DFT results

In experiments on Zr (P63/mmc), the volume is 23.28 Å³/atom (diffraction). Within r2SCAN meta-GGA, α-Zr in P63/mmc is found to have an atomic volume of 24 A^3/atom.
tetragonal GaBAs2 in P-4m2, no. 115 (under biaxial strain of +2% in the (001) plane) was studied in DFT (PBE), where its atomic volume equals 19 A^3/atom.
Within DFT (PBE), cubic WRu2Ag in Fm-3m, no. 225 is found to have an atomic volume of 15 A^3/atom.
In the lab, unstrained GaP (F-43m) shows a volume of 20.24 Å³/atom (diffraction). Within GFN1-xTB (tight binding), zinc-blende gallium(III) phosphide in F-43m, no. 216 (under biaxial strain of -0.8% in the (001) plane) is found to have an atomic volume of 22 A^3/atom.
Within DFT (PBE), rhombohedral cobalt aluminide (CoAl) in R-3m, no. 166 is found to have an atomic volume of 12 A^3/atom.
Within PET-OMAD-S (machine-learned potential), cubic RuPtAgTi in F-43m, no. 216 is found to have an atomic volume of 15 A^3/atom.
AlBAs2 in R3m (-1.5% biaxial strain in the (0001) plane) was studied in PET-OMAD-S (machine-learned potential), where its atomic volume equals 18 A^3/atom.
Within DFT (PBE), CdZnS2 in P-4m2 is found to have an atomic volume of 23 A^3/atom.
tetragonal VWN in P4/nmm, no. 129 was studied in DFT (PBE), where its atomic volume equals 11 A^3/atom.
In experiments on unstrained MgAl2O4 (Fd-3m), the volume is 9.87 Å³/atom (diffraction). normal spinel magnesium aluminum oxide (under biaxial strain of -4.5% in the (001) plane) was studied in DFT (PBEsol), where its atomic volume equals 9 A^3/atom.
tetragonal AlPb in P4/mmm, no. 123 was studied in DFT (PBEsol), where its atomic volume equals 24 A^3/atom.
When NbC (Fm-3m) at ambient pressure is measured, the volume is 11.16 Å³/atom (diffraction). rock-salt niobium(IV) carbide (at 3 gigapascals) was studied in r2SCAN meta-GGA, where its atomic volume equals 11 A^3/atom.
As measured, MgB2 (P6/mmm) has a volume of 9.68 Å³/atom (diffraction). AlB2-type magnesium diboride in P6/mmm, no. 191 was studied in PET-OMat-S (machine-learned potential), where its atomic volume equals 10 A^3/atom.
Experiment gives Pt3Sn (Pm-3m) a volume of 16.00 Å³/atom (diffraction). Within DFT (PBEsol), Cu3Au-type Pt3Sn is found to have an atomic volume of 16 A^3/atom.
cubic WRu2In in Fm-3m, no. 225 was studied in DFT (PBEsol), where its atomic volume equals 15 A^3/atom.
D022 titanium trialuminide in I4/mmm, no. 139 was studied in DFT (PBE), where its atomic volume equals 16 A^3/atom.
trigonal MoTaC2 in P-3m1, no. 164 was studied in DFT-LDA, where its atomic volume equals 11 A^3/atom.
Measurements on LiF (Fm-3m) find a volume of 8.17 Å³/atom (diffraction). Within DFT (PBEsol), rock-salt lithium fluoride is found to have an atomic volume of 8 A^3/atom.
hexagonal Hf3MoN4 in P-6m2, no. 187 was studied in DFT (PBEsol), where its atomic volume equals 11 A^3/atom.
trigonal HfSiC2 in P3m1, no. 156 was studied in optB88-vdW, where its atomic volume equals 13 A^3/atom.
trigonal In2AlP3 in P3m1, no. 156 was studied in DFT (PBEsol), where its atomic volume equals 24 A^3/atom.
Within r2SCAN meta-GGA, Mo3Al5 in P4/mmm is found to have an atomic volume of 15 A^3/atom.
In experiments on BaCu2S2 (Pnma), the volume is 19.51 Å³/atom (diffraction). BaCu2S2 in I4/mmm was studied in DFT (PBEsol), where its atomic volume equals 18 A^3/atom.
Within DFT (PBEsol), 3R delafossite YCuO2 is found to have an atomic volume of 15 A^3/atom.